Calculated properties

At the DFT (r2SCAN) level, NaBO$_{2}$ in P2$_{1}$/c, #14 shows an average volume per atom of 13 Å³/atom. Measurements on NaBO2 (R-3c) find a volume of 11.08 Å³/atom (diffraction). According to DFT (r2SCAN), TlPdSb$_{2}$O$_{8}$ in Immm, #71 has an average volume per atom of 13 Å³/atom. At the r2SCAN+rVV10 level, NaLaS2 in P63mc shows an average volume per atom of 26 Å³/atom. According to r2SCAN+U, Cs$_{4}$Rb$_{3}$Fe$_{2}$F$_{11}$ in I4/mmm, #139 has an average volume per atom of 21 Å³/atom. At the DFT (r2SCAN) level, ThRhSn in P-62m, #189 shows an average volume per atom of 23 Å³/atom. According to DFT (r2SCAN), orthorhombic TmCrO$_{3}$ has an average volume per atom of 11 Å³/atom. At the DFT (PBE) level, LaIrAl2Si in I4mm shows an average volume per atom of 20 Å³/atom. At the DFT (r2SCAN) level, Sc$_{2}$Pt in Pnma, #62 shows an average volume per atom of 20 Å³/atom. In the lab, it shows a volume of 20.24 Å³/atom (diffraction). At the r2SCAN+rVV10 level, K2GeI6 in P4/mnc shows an average volume per atom of 38 Å³/atom. At the HSEsol level, CuPS3 in C2/m shows an average volume per atom of 21 Å³/atom. At the r2SCAN+U level, Ni$_{4}$O$_{5}$ in I4/m, #87 shows an average volume per atom of 10 Å³/atom. At the r2SCAN+U level, KMn$_{4}$NCl$_{6}$ in P-42$_{1}$m, #113 shows an average volume per atom of 25 Å³/atom. According to DFT (PBE), AlB2 in P6/mmm has an average volume per atom of 9 Å³/atom. At the r2SCAN+rVV10 level, NaLiGeS$_{3}$ in P3$_{1}$, #144 shows an average volume per atom of 22 Å³/atom. At the DFT (r2SCAN) level, Li$_{3}$EuMoN$_{4}$ in P-43m, #215 shows an average volume per atom of 14 Å³/atom. At the r2SCAN+rVV10 level, Pt$_{3}$BrCl$_{5}$ in P2$_{1}$, #4 shows an average volume per atom of 23 Å³/atom. According to r2SCAN+rVV10, CaInAlTe$_{4}$ in I-4, #82 has an average volume per atom of 35 Å³/atom. According to DFT (r2SCAN), Mn$_{9}$Al in P2$_{1}$, #4 has an average volume per atom of 14 Å³/atom. According to r2SCAN+rVV10, RbNi$_{2}$As$_{4}$ in I4/mmm, #139 has an average volume per atom of 21 Å³/atom. At the r2SCAN+rVV10 level, Tl$_{2}$HgI$_{4}$ in P2$_{1}$/c, #14 shows an average volume per atom of 41 Å³/atom. At the DFT (r2SCAN) level, NaAgCu$_{2}$Se$_{2}$ in P4mm, #99 shows an average volume per atom of 18 Å³/atom. At the DFT (r2SCAN) level, Na$_{2}$HfSe$_{3}$ in C2/m, #12 shows an average volume per atom of 24 Å³/atom. At the DFT (PBE) level, ScVCo$_{4}$Be$_{2}$ in R-3m, #166 shows an average volume per atom of 11 Å³/atom. According to DFT (r2SCAN), Zr5CuSb3 in P63/mcm has an average volume per atom of 21 Å³/atom.